Computed values

We ran r2SCAN+rVV10 on As1 Ba2 H2 P1 Sr2 (space group P21) and found that its B0 is 33 GPa.
When half-Heusler HfIrBi is calculated with r2SCAN+rVV10, the B0 is 156 GPa.
When Ba1 F2 O3 W1 (space group Pbcm) is calculated with DFT-r2SCAN, the B0 is 34 GPa.
We ran r2SCAN+U on Ga1 Hf1 Mo3 O8 (space group P63mc) and found that its B0 is 162 GPa.
When brownmillerite Sr2Fe2O5 (space group Ima2) is calculated with DFT-r2SCAN, the B0 is 128 GPa.
When Cs1 F6 Hg2 (space group Fm-3m) is calculated with DFT-r2SCAN, the B0 is 67 GPa.
We ran DFT-r2SCAN on H1 Re3 (space group P-3m1) and found that its B0 is 373 GPa.
We ran DFT-r2SCAN on Na1 O9 Sr2 Ta3 (space group P-3c1) and found that its B0 is 173 GPa.
We ran r2SCAN+U on Ni5 O7 (space group C2/m) and found that its B0 is 141 GPa.
We ran DFT-r2SCAN on Zr4Tc (space group I4/m) and found that its B0 is 108 GPa.
We ran r2SCAN+rVV10 on S4 Si1 Tl2 (space group P-1) and found that its B0 is 24 GPa.
When Li1 Rh4 Ru7 (space group P-6m2) is calculated with DFT-r2SCAN, the B0 is 242 GPa.
We ran DFT-r2SCAN on full-Heusler Mn2TiSi and found that its B0 is 215 GPa.
We ran r2SCAN+rVV10 on Sr2RuC18H18Br6 (space group P-1) and found that its B0 is 42 GPa.
We ran DFT-r2SCAN on L21 Fe2HfSi and found that its B0 is 230 GPa.
We ran DFT-r2SCAN on ordered In0.25Ga0.75N (space group P-43m) and found that its B0 is 179 GPa.
When Ge1 Hg1 Li2 Se4 (space group P-42m) is calculated with DFT-r2SCAN, the B0 is 36 GPa.
When Na2UF6 (space group P-3) is calculated with r2SCAN+U, the B0 is 63 GPa.
When MoTeSe (space group P-3m1) is calculated with r2SCAN+rVV10, the B0 is 44 GPa.
We ran DFT-r2SCAN on Sc2SbI2 (space group P-3m1) and found that its B0 is 20 GPa.
We ran r2SCAN+rVV10 on I2 Sb2 Sn1 Zn2 (space group P-4m2) and found that its B0 is 24 GPa.
When Cs3 Ge1 (space group C2) is calculated with DFT-r2SCAN, the B0 is 3 GPa.
We ran DFT-r2SCAN on As1 La2 Li1 O6 (space group P2/c) and found that its B0 is 106 GPa.
When thallium bismuth diselenide (TlBiSe2) (space group Fd-3m) is calculated with r2SCAN+rVV10, the B0 is 46 GPa. Experimentally, TlBiSe2 (R-3m) has a bulk modulus of 35.1 GPa (powder, equation of state under pressure).